According to r²SCAN, MoTeO<sub>6</sub> (Pc) has a volume of 12.3 Å³/atom. According to r2SCANh, Cu<sub>8</sub>OsSi<sub>3</sub>Se<sub>12</sub> (P1) has a volume of 20.7 Å³/atom. At the r²SCAN level, AlGeP (P3m1) shows a volume of 21.4 Å³/atom. At the r²SCAN level, Co5Pt4Ga3 (C2/m) shows a volume of 13.1 Å³/atom. At the r²SCAN level, sodium hafnium boride (NaHf<sub>2</sub>B<sub>5</sub>) (R-3m) shows a volume of 11.4 Å³/atom. At the r²SCAN level, ordered ZnTe<sub>0.5</sub>S<sub>0.5</sub> (Cm) shows a volume of 23.8 Å³/atom. At the r²SCAN level, Ba<sub>5</sub>O<sub>4</sub>Te (Cmmm) shows a volume of 27.1 Å³/atom. According to r²SCAN, zirconium germanide (ZrGe) (Cmcm) has a volume of 18.8 Å³/atom. At the r2SCAN+rVV10 level, AlSbO<sub>4</sub> (P-42<sub>1</sub>m) shows a volume of 10.2 Å³/atom. At the r²SCAN level, copper zinc indium sulfide (CuZn<sub>3</sub>InS<sub>5</sub>) (P1) shows a volume of 20.2 Å³/atom. At the r²SCAN level, CaSi<sub>2</sub>B<sub>2</sub>O<sub>8</sub> (P-1) shows a volume of 8.3 Å³/atom. Experimentally, CaSi2B2O8 (Pnma) has a volume of 10.45 Å³/atom (298 K, diffraction). According to r2SCAN+rVV10, silver mercury tin sulfide (Ag<sub>2</sub>HgSnS<sub>4</sub>) (I-4) has a volume of 24.4 Å³/atom. According to PBEsol, NaBa<sub>2</sub>Y<sub>3</sub>Ag<sub>3</sub>Te<sub>9</sub> (Cmcm) has a volume of 30.3 Å³/atom. At the r²SCAN level, the Nb-Pt compound Nb<sub>2</sub>Pt<sub>3</sub> (I4/mmm) shows a volume of 16.3 Å³/atom. At the r2SCAN+rVV10 level, tantalum sulfide (Ta<sub>16</sub>S<sub>33</sub>) (R3m) shows a volume of 20.4 Å³/atom. At the r²SCAN level, Lu3ScO6 (R-3) shows a volume of 13.4 Å³/atom. According to r²SCAN, praseodymium nickel antimonide (Pr<sub>4</sub>NiSb<sub>4</sub>) (P-4m2) has a volume of 30.2 Å³/atom. At the r2SCAN+U+rVV10 level, inverse spinel CuGa2O4 (Imma) shows a volume of 10.1 Å³/atom. At the r²SCAN level, tantalum nickel germanide (TaNiGe) (Pnma) shows a volume of 14.0 Å³/atom. At the r²SCAN level, the Y-Sc-Mg compound YScMg<sub>14</sub> (P4/mmm) shows a volume of 23.2 Å³/atom. According to r²SCAN, vanadium rhenium silicide (V<sub>5</sub>ReSi<sub>2</sub>) (P-4b2) has a volume of 13.3 Å³/atom. At the r2SCAN+rVV10 level, trirutile Fe<sub>2</sub>TeO<sub>6</sub> shows a volume of 10.7 Å³/atom. When it is measured, the volume is 10.71 Å³/atom (diffraction). According to r2SCAN+rVV10, Hf<sub>4</sub>C<sub>3</sub>Sb<sub>2</sub> (P-3m1) has a volume of 17.2 Å³/atom. According to PBEsol, yttrium rhodium gold silicide (YRhAuSi) (Cmcm) has a volume of 18.3 Å³/atom.